Crystal; Space group; System; experiment; Functional; Remark; Result
AgCdGaTe3; I-42d; (110) surface; -; r²SCAN+rVV10; -; surface energy 0.38 J/m²
CaCo2Ge2; I4/mmm; -; -; r2SCAN; the magnetic order is undecided; "largest atomic moment 0.55 μB; magnetisation 0.00 T; size of the spin polarisation at Fermi level 0.00 %; lead of parallel spins over the best other order -1 meV per magnetic atom"
Li5AlSi2O8; Pc; -; -; r²SCAN+rVV10; -; volume 9.6 Å³ per atom
Al₂AsMn₂; C2/m, #12; -; -; r2SCAN; -; "density 5.03 g/cm³; energy above competing phases 287 meV/atom; cohesive energy 3.43 eV/atom; states at Fermi level 0.26 per eV per atom"
As₄CdMgSi₂; I4̄, #82; point defect Na_Cd; -; the study of a defect (r²SCAN, against HSE06's band edges, with one trapped carrier's self-interaction removed); -; "defect's formation energy in mid-gap, under the growth that favours it 0.67 eV; defect's formation energy in mid-gap on its cheapest site, under the growth that favours it 0.67 eV"
AgBiO₂; P2₁/m, #11; (001) surface; -; r²SCAN+rVV10; -; "semilocal electron affinity 3.66 eV; semilocal ionisation energy 5.10 eV"
La₃NSi; Pnma, #62; compare: mixture; -; LDA against the same mixture relaxed again; -; energy in LDA above the mixture of its competing phases 24 meV per atom
Tm2Si2O7; C2/m; -; density = 5.82 g/cm³ (type C (monoclinic), powder, 293 K, pycnometer); r2SCAN; -; "density 6.09 g/cm³; energy above competing phases -26 meV/atom"
chalcopyrite zinc tin arsenide; -; -; band gap = 0.65 eV; HSE06; -; calculated least direct gap 0.76 eV
Rh₉Te₁₆; P2/m, #10; -; -; r²SCAN+rVV10; -; "density 8.40 g/cm³; energy above competing phases 22 meV/atom; cohesive energy 4.14 eV/atom; states at Fermi level 0.51 per eV per atom"
NiPt₃Si₄; P2₁/m, #11; point defect Bᵢ; -; r2SCAN; -; "binding energy of one added B atom -2.00 eV; volume that one added B atom takes up 10.1 Å³; change of the cell's net moment with one B atom added 0.00 μB"
Bi₁₇O₃₆TiY₆; P1, #1; -; -; r2SCAN; -; bulk modulus 49 GPa